PrHg2 (P6/mmm, no. 191) | CHGNet 0.3.0 (machine-learned potential) (remark: not the ground state) | cell volume per atom 26.5 Å³/atom
TiSi4C5 (R3m, no. 160) | GFN1-xTB (tight binding) | lowest Γ-point phonon frequency excluding acoustic modes (imaginary reported as negative) 97.95 1/cm
Co4HfZrSi4 (Cmmm), +3% uniaxial strain along [010] | PBE | DOS within ~0.2 eV of E_F 0.506 states/eV per atom | energy difference ΔE with respect to the unstrained lattice 9.295 meV per atom | longitudinal stress in uniaxial tension (+) or compression (−) 7.544 GPa
Sn3Ge3Si6N16 (P1, no. 1), -1.5% biaxial strain in the (010) plane | LDA | calculated bandgap 2.70 eV
cadmium chloride (R-3m, no. 166) | MACE-MPA-0+D3(BJ) (machine-learned potential) (remark: without LO-TO splitting) | maximum zone-center phonon frequency (no LO-TO splitting) 229 1/cm
CdBi4Te7 (P-3m1, no. 164) | revPBE | hole conductivity effective mass (directional harmonic mean) 0.174 m0
Pb2TiSnO6 (P4/mmm, no. 123) | SevenNet-l3i5 (machine-learned potential) | B_0 156 GPa
PdPtAsI (P3m1, no. 156) | HSEsol | calculated bandgap 0.00 eV
Sr3CaMn2O6 (Cm, no. 8) | r2SCAN | magnetization M 0.63 μ_B/atom
ScInAlGaN4 (P2/m, no. 10) | PBEsol | lowest Γ-point phonon frequency excluding acoustic modes (imaginary reported as negative) 122.7 1/cm
Ag2PbO2 (C2/c), -3% uniaxial strain along [100] | PBE | lattice constant a 8.534 Å | lattice parameter b 9.199 Å | unit-cell edge length c 6.175 Å | D_calc 8.155 g/cm^3 | nearest-neighbor distance averaged over all atoms 2.135 Å | shortest Pb nearest-neighbour distance 2.272 Å; vs experiment: Ag2PbO2 (C2/c): b = 8.704 Å (crystal structure refinement, on the paper's own axes)
Ga2AlP3 (Imm2) | LDA | E_rel (reference: Cm ordering, 39% unlike pairs) 1.071 meV per atom